How well do first-principles methods describe Sc5Co4Si10 (P4/mbm)?

Superconducting temperature: calculated: PBEsol, by McMillan's formula 2.6 K; PBEsol 2.3 K; PBEsol, by Allen and Dynes formula 2.7 K | experiment: 5 K (tP38 (Co4Sc5Si10 type))
Band gap: calculated: r²SCAN 0.00 eV | experiment: 0 eV (tP38 (Co4Sc5Si10 type), a metal, no gap)
Volume: calculated: r²SCAN 14.7 Å³/atom | experiment: 14.94 Å³/atom (diffraction)